Calculated properties

Compound  Symmetry  Case  experiment  Theory  Remark  Result
MoSSe  -  two-dimensional crystal, biaxially strained in plane by +0.5%  -  GFN1-xTB (tight binding)  without LO-TO splitting  maximum zone-center phonon frequency (no LO-TO splitting) 374 1/cm
TiGeSi  C2/c, No. 15  +0.8% (001) biaxial strain  -  WC  -  density of states within about 0.2 eV of the Fermi energy 0.359 states/eV per atom
orthorhombic NaTaO3  Pnma, No. 62  -  -  PBEsol  without LO-TO splitting  maximum zone-center phonon frequency (no LO-TO splitting) 937 1/cm
Mo2TiN3  P2/m, No. 10  -  -  PBEsol  -  V/N 9.8 Å³ per atom
Nb2S5  Pmmn  -  -  LDA  doubtful: it includes the strain energy of another functional's geometry  formation energy per atom -0.82 eV per atom
SrAl2B2Se7  R32, No. 155  -  -  MACE-MPA-0 (machine-learned potential)  -  V/N 31.4 Å³ per atom
α-PbO2-type SnO2  -  -1% (010) biaxial strain  -  rigid-ion Morse (force field)  -  E_strained − E_unstrained 2.815 meV atom⁻¹; direction-averaged in-plane stress σip (positive for tension) -3.837 GPa
LiAlSn2P4  I-4, No. 82  -  -  PBE  -  hole effective mass (harmonic mean over directions) 0.288 m₀
rock salt SnAs  -  -  -  PW91  -  Fermi velocity averaged over the Fermi surface 13.81 10⁵ m/s
K5AgS3  P-62m  -  -  r2SCAN+rVV10  -  softest optical mode frequency at q = 0 (negative if unstable) -30.58 1/cm
C  Fd-3m, No. 227  -  band gap 5.47 eV (diamond, undoped)  GW (G₀W₀@PBE)  -  calculated E_gap 5.49 eV
In4Ga2P5As  Pm, No. 6  +1% (100) biaxial strain  -  PBE  -  maximum first-shell bond length around indium 2.683 angstrom; out-of-plane strain normal to (100) -0.990 %
TiMoSi4  F222, No. 22  -  -  r2SCAN+rVV10  -  calculated E_gap 0.00 eV
rock-salt ScN  Fm-3m  -2.25% biaxial strain in the (001) plane, other dimensions held  unstrained ScN (rock-salt, Fm-3m): smallest direct gap 2.1 eV  HSE06  -  calculated minimum direct band gap 1.873 eV
CdZn3Se4  Pmm2, No. 25  +3.6% (100) biaxial strain  CdZn3Se4 (alloy, F-43m): band gap 2.46 eV (film, 15 K, photoluminescence)  PBE+D3  -  calculated E_gap 0.48 eV
Ga4Se3S  P3m1, No. 156  uniaxial strain ε = +2% along [1-100]  -  PBE+D3(BJ)  -  a-axis length 3.790 angstrom; c 15.67 angstrom; ρ_calc 4.727 g cm⁻³; average nearest-neighbor distance 2.446 angstrom; shortest Ga–neighbor distance in the first coordination shell 2.396 angstrom; maximum first-shell bond length around gallium 2.488 angstrom
TaMnMoP3  R3, No. 146  -  -  SevenNet-0 (machine-learned potential)  -  bulk modulus B0 162 GPa
In4ScAlN6  P3m1  -  -  PW91  -  electron effective mass m* 0.13 m₀
Co2Pd  I4/mmm, No. 139  -  -  PBE  -  net spin moment 1.26 Bohr magnetons per atom
Pb2P2S7  C2  +1% uniaxial strain along [001]  -  PBEsol  -  maximum first-shell bond length around phosphorus 2.153 angstrom; average transverse strain -0.464 %
LaMgSi  I41md, No. 109  -  -  MACE-MPA-0 (machine-learned potential)  -  formation energy per atom -0.45 eV per atom
GaAl7As8  P-4m2, No. 115  +1% (001) biaxial strain  -  r2SCAN  -  a-axis length 8.113 angstrom; c 5.617 angstrom; ρ_calc 3.853 g cm⁻³; average nearest-neighbor distance 2.466 angstrom; shortest Al–neighbor distance in the first coordination shell 2.465 angstrom; maximum first-shell bond length around aluminum 2.468 angstrom
WMoSe4  P-6m2, No. 187  uniaxial strain ε = -1.5% along [0001]  -  PBE+D3(BJ)  -  average transverse strain 0.099 %
Pt3Si7  Im-3m, No. 229  -  -  PBE  -  V/N 16.2 Å³ per atom